crystal & space group & case & functional & remark & result & expt. \\
\hline
Mn2SnSe4 & P2/m & - & DFT-PBEsol & doubtful: it relaxed to a cell whose proportions differ from the given one's by over 8% & volume 21.4 Å³/atom & - \\
KCuSe & Cmcm & keeping the KCuS lattice & DFT-PBEsol & - & static permittivity 6.6 & - \\
t-HfO2 & - & uniaxial strain ε = +1% along [110] & DFT-r2SCAN & - & lowest optical phonon at the zone centre (negative if imaginary) 43.65 cm⁻¹; mean electronic relative permittivity 4.732; long-wavelength refractive index (mean over directions) 2.175 & unstrained HfO2 (phase not stated): electronic permittivity 4 (refractive index squared), refractive index 1.95 (infrared) \\
Fe3Ge & Pm-3m & - & BLYP & - & volume 12.7 Å³/atom & Fe3Ge (P63/mmc): volume 12.21 Å³/atom (diffraction) \\
NaAgGa2O4 & R-3m & 2/2 superlattice & DFT-PBEsol & - & density 5.719 g/cm³; mean distance to the nearest neighbour 2.028 Å; lattice constant a 3.007 Å; lattice constant c 74.39 Å; mean distance from Ag to its 2 nearest neighbours 2.078 Å; mean distance from Na to its 2 nearest neighbours 2.093 Å & - \\
Sn3O4 & P21/c & uniaxial strain ε = +1% along [001] & DFT (LDA) & - & energy relative to the unstrained cell 0.375 meV/atom; uniaxial stress, positive in tension 0.861 GPa & - \\
TiSn2Se6 & C2/m & - & HISS & - & calculated smallest direct gap 1.257 eV & - \\
In3Al2P2Bi3 & R3m & - & DFT-HSE06 & - & energy of formation -0.08 eV/atom & - \\
Ga4SnO8 & C2/m & - & DFT-PBEsol & - & shear modulus (Hill average) 67.00 GPa; Young's modulus (Hill average) 175.5 GPa; Poisson's ratio (Hill average) 0.310; longitudinal speed of sound in a polycrystal 6.490 km/s; transverse speed of sound in a polycrystal 3.406 km/s & - \\
SrMg2H6 & P-31m & ε_biax = -2.25% in the (11-20) plane, all other strains zero & DFT-PBEsol & - & lowest optical phonon at the zone centre (negative if imaginary) -81.49 cm⁻¹ & - \\
Cd3Hg2Se5 & R3m & under biaxial strain of -0.5% in the (10-10) plane & DFT-PBEsol & - & energy relative to the unstrained cell 0.290 meV/atom; mean in-plane stress, positive in tension -0.333 GPa & - \\
BaGe2F6 & Immm & - & DD-r2SCANH & - & calculated band gap 6.41 eV & - \\
LiSc2TaO6 & R3 & - & WC & - & elastic constant C13 57.51 GPa; elastic constant C33 178.0 GPa; elastic constant C44 57.37 GPa; Poisson's ratio (Hill average) 0.276; longitudinal speed of sound in a polycrystal 6.133 km/s; transverse speed of sound in a polycrystal 3.411 km/s & - \\
Li2TlPO4 & I-42m & - & DFT-r2SCAN & - & volume 12.5 Å³/atom & - \\
LuScV2O8 & I-4 & - & DFT-PBEsol & - & calculated smallest direct gap 2.461 eV & - \\
CdLa3Y2 & P4/mmm & - & vdW-DF-cx & - & density of states within about 0.2 eV of the Fermi level 1.401 states/eV per atom & - \\